Simulation summary

1. gamma-TeO2 (space group P212121): HSE06 calculated least direct gap 4.58 eV, density 5.37 g/cm³, energy above competing phases 11 meV/atom; vs lab value: TeO2 (alpha-TeO2 (paratellurite), P41212): smallest direct gap = 3.79 eV (powder, diffuse reflectance spectroscopy); TeO2 (α (paratellurite), P41212): density = 6 g/cm³ (single crystal)
2. monoclinic MnSb2S4 (space group C2/m): r2SCAN+rVV10 lowest optical vibration 11 cm⁻¹
3. Nb3MoN4 (space group P-6m2): r²SCAN shear modulus 220 GPa, Young's modulus 544 GPa
4. tetragonal SrAcGaTiO6(210) slab (space group P4/nmm): r²SCAN surface energy 1.39 J/m2
5. orthorhombic NaDyF4 (space group Pnma), temperature: 300, mass of: Na, mass: 39.1: Boltzmann equation in PET-OMat, on a structure that the potential relaxed and DFT didn't, with Na's mass set to 39.1 mean lattice thermal conductivity at 300 K by the Boltzmann equation in a learned potential, with one element's mass changed 1.49 W/(m K), lattice thermal conductivity in its best direction at 300 K by the Boltzmann equation in a learned potential, with one element's mass changed 2.07 W/(m K), lattice thermal conductivity in its worst direction at 300 K by the Boltzmann equation in a learned potential, with one element's mass changed 1.05 W/(m K), ratio of the best direction's lattice thermal conductivity to the worst's at 300 K by the Boltzmann equation in a learned potential, with one element's mass changed 1.98, mean lattice thermal conductivity with one isotope of each element at 300 K by the Boltzmann equation in a learned potential, with one element's mass changed 1.49 W/(m K), mean width of the phonons, as a share of their frequency, at 300 K by the Boltzmann equation in a learned potential, with one element's mass changed 7.70 %
6. hexagonal Mg2W3O8 (space group P63mc): r²SCAN energy of formation -2.42 eV/atom
7. orthorhombic PdScTe(111) slab (space group Pnma): r²SCAN work function 4.02 eV
8. trigonal AlSiSe3 (space group P-31m): r2SCAN+rVV10 with the gap of HSE06, with independent particles highest principal long-wave refractive index 2.81, energy of the single oscillator that stands for its dispersion 5.4 eV